| formula | symmetry | system | method | remark | ionization energy [eV] | experimental value |
|---|---|---|---|---|---|---|
| zinc blende AlP | - | (1 1 0)-oriented surface | r2SCAN+rVV10 | - | 5.97 | - |
| BiScSe3 | P21/m | (10-1) surface | r2SCAN | - | 5.78 | - |
| KLaMo2O8 | C2/m | (110) surface | r2SCAN+rVV10 | - | 6.32 | - |
| Lu4Hf3O12 | P-1 | (1 1 2)-oriented surface | r2SCAN | - | 6.30 | - |
| CaNi(SO4)2 | C2/m | (1 1 -2)-oriented surface | r2SCAN+U | - | 7.53 | - |
| rutile TiO2 | - | (1 1 0)-oriented surface | r2SCAN+rVV10 | - | 7.62 | ionisation energy = 8 eV ((110) face) |
| InAlBi2 | P-4m2 | (1 1 2)-oriented surface | r2SCAN+rVV10 | - | 4.42 | - |
| ErAgTe2 | P-421m | (0 0 1)-oriented surface | r2SCAN+rVV10 | 4f levels left out | 5.36 | - |
| Bi2NiO6 | P42/mnm | (110) surface | r2SCAN+U | - | 6.96 | - |
| Ag3InI6 | P21 | (001) surface | r2SCAN+rVV10 | - | 6.09 | - |
| LaLuO3 | Pnma | (1 0 0)-oriented surface | r2SCAN | - | 5.46 | - |
| BiInTa2O8 | P-1 | (0 0 1)-oriented surface | r2SCAN | - | 6.24 | - |
| Y16Zn7CrS32 | P-43m | (1 0 0)-oriented surface | r2SCAN | - | 5.23 | - |
| Rb3(SH)S | P21/c | (0 1 1)-oriented surface | r2SCAN+rVV10 | - | 2.70 | - |
| Co3Ta4Se12 | P-1 | (0 0 1)-oriented surface | r2SCAN+rVV10 | - | 5.73 | - |
| ZnMnSi2O6 | P21/c | (010) surface | r2SCAN | - | 5.64 | - |
| BaB4O7 | Pnma | (1 0 1)-oriented surface | r2SCAN | - | 6.31 | - |
| X1-La2SiO5 | - | (1 0 -1)-oriented surface | r2SCAN | - | 6.00 | - |
| melilite-type Y2Be2SiO7 | - | (1 0 0)-oriented surface | LDA | - | 6.08 | - |
| Li2CdGeS4 | Pmn21 | (0 1 0)-oriented surface | r2SCAN | - | 6.29 | - |
| LaBiOS2 | P4/nmm | (0 0 1)-oriented surface | r2SCAN+rVV10 | - | 5.31 | - |
| CaY2Te4 | P2/m | (111) surface | r2SCAN+rVV10 | - | 5.23 | - |
| CsTaN2 | I-42d | (1 0 0)-oriented surface | r2SCAN | - | 2.83 | - |
| Ca2TiWO6 | P21/c | (1 1 -3)-oriented surface | r2SCAN+U+rVV10 | - | 4.50 | - |
| BiInO3 | Pna21 | (1 1 0)-oriented surface | r2SCAN | - | 5.60 | - |
| NaInSe2 | R-3m | (10-14)-oriented surface | r2SCAN+rVV10 | - | 5.43 | - |
| BaYCuSe3 | Cmcm | (1 3 0)-oriented surface | r2SCAN+rVV10 | - | 4.15 | - |
| BaCu2SnSe4 | Ama2 | (1 0 0)-oriented surface | r2SCAN | - | 3.76 | - |
| KPN2 | I-42d | (1 1 0)-oriented surface | r2SCAN+rVV10 | - | 4.30 | - |
| wurtzite InAs | P63mc | (10-10)-oriented surface | r2SCAN+rVV10 | - | 5.10 | InAs (F-43m): ionisation energy = 5.31 eV (photothreshold) |
| CsSb2S4 | P-1 | (10-1) surface | r2SCAN+rVV10 | - | 4.26 | - |
| Ba2MgB6O12 | R-3 | (01-15)-oriented surface | r2SCAN | - | 5.89 | - |